DFT results

formula  space group  case  functional  remark  result  experiment
Li4SrAs2  R-3m  -  HSE  -  heat of formation -0.97 eV/atom  -
Ba-Cd compound BaCd2  Imma, #74  (110) surface, 4.4 Å film  HSE12  doubtful: it includes the strain energy of another functional's geometry  surface energy σ 0.53 J/m²  -
Ag-In compound AgIn8  I4/mmm, #139  (100) surface, 19.6 Å film  GAM  -  N(E) within ~0.2 eV of EF 0.439 states/eV per atom  -
Ba-Sr-Ca compound Ba3Sr3Ca  P63/m, #176  (0001) surface, 10.3 Å film  r2SCAN+SOC  -  WF 2.49 eV  -
KTlCdSnTe4  I222  -  r²SCAN  -  computed lowest direct bandgap 1.511 eV  -
ordered InAs0.25P0.125Sb0.625  Cm, #8  -  HSE  -  computed band-gap energy 0.00 eV  -
Ti-Nb compound TiNb  I4/mmm, #139  neutral Nb vacancy (site 2 of 2), 32-atom cell  GGA-PBEsol  -  N(E) within ~0.4 eV of EF 1.546 states/eV per atom  -
ordered BeGeP0.5Sb0.5As  P1, #1  -  GGA-PBEsol  -  heat of formation -0.09 eV/atom  -
ordered Na0.5Li0.5SnBr3  R3, #146  neutral Br vacancy (site 2 of 2), 30-atom cell  mBEEF  -  net spin magnetic moment per cell 1 μB; largest local magnetic moment (spin contribution) 0.323 μB  -
Ga2NAs  Pm  C substituting for N (site 3 of 3), 1 in 6  SCAN+rVV10  -  N(E) within ~0.4 eV of EF 0.093 states/eV per atom  -
ScZrSi  P4/nmm  -  SOGGA  -  computed band-gap energy 0.00 eV  -
MgPt7Ge2Bi2  Fmmm, #69  Sb dopant on a Ge site, 1 in 4  SCAN  -  N(E) within ~0.4 eV of EF 0.506 states/eV per atom  -
La-Pd-Zn-In compound La2Pd4Zn3In  P-4m2, #115  neutral Pd vacancy (site 2 of 3), 30-atom cell, from the pure elements  r²SCAN  -  energy of formation 1.29 eV  -
GeAs2Te4  R-3m  C substituting for As, 1 in 8  HSE  doubtful: it includes the strain energy of another functional's geometry  substitution energy 3.64 eV  -
TiV3In2C2 (titanium vanadium indium carbide)  P3m1, #156  Ta dopant on a Ti site, 1 in 4  GGA-PBEsol  -  N(E) within ~0.4 eV of EF 0.611 states/eV per atom  -
ZnCN2  I-42d  (110) surface, 9.3 Å film  HISS  -  computed band-gap energy 5.24 eV  bulk ZnCN2 (I-42d): band gap = 4.32 eV (indirect gap)
Rb4Cd4O2SeS3  P1  -  MACE-MPA-0 (machine-learned potential)  -  heat of formation -1.04 eV/atom  -
Pt2CaGeSi  P4/nmm, #129  -  GGA-PBEsol  -  N(E) within ~0.4 eV of EF 0.458 states/eV per atom  -
Zr-Zn-Al-Sn compound Zr2Zn3Al2Sn  F222, #22  -  SevenNet-l3i5 (machine-learned potential)  -  bulk modulus B0 93 GPa  -
Sc3Zn4Si2 (scandium zinc silicide)  P-62m, #189  -  GGA-PBEsol  without LO-TO splitting  highest Γ-point phonon frequency 349 1/cm  -
Ca-La-Pd-Cu compound CaLaPdCu  F-43m, #216  Sr dopant on a La site, 1 in 8  MACE-MPA-0 (machine-learned potential)  -  substitution energy 0.35 eV  -
Co-Ni-Ag-Al compound Co2NiAgAl4  Cmmm, #65  neutral Al on the Ni site, 32-atom cell  AM05  -  N(E) within ~0.4 eV of EF 0.484 states/eV per atom  -
Cu-Pd-Co-Ni compound CuPdCo8Ni  Cm, #8  -  r²SCAN  -  N(E) within ~0.4 eV of EF 0.787 states/eV per atom; spin polarization P close to the Fermi level -66.47 %; largest local magnetic moment (spin contribution) 2.027 μB; mixing enthalpy with respect to C2/m Pd2Co8Ni and C2/m Cu2Co8Ni -2.057 meV/atom  -
CuAlGe  F-43m  neutral Cu-on-Al antisite, 24-atom cell  r²SCAN  -  mean radial displacement of the defect's first coordination shell (positive outward) 0.012 Å; maximum host-atom displacement 0.040 Å  -